{"formula": "rutile hafnium oxide", "experiment": "HfO2 (P21/c): volume = 11.53 Å³/atom (diffraction)", "xc": "MACE-MPA-0 (machine-learned potential)", "V/N [Å³ per atom]": 12.7}
{"formula": "Sr2Ni3Al9", "sg": "#63", "xc": "GGA-PBE", "V/N [Å³ per atom]": 17.0}
{"formula": "BiNb2AsS4", "sg": "P-3m1", "xc": "GGA-PBE", "V/N [Å³ per atom]": 20.8}
{"formula": "Pt2Ir2SiGe3", "sg": "#6", "xc": "MACE-MPA-0 (machine-learned potential)", "V/N [Å³ per atom]": 15.9}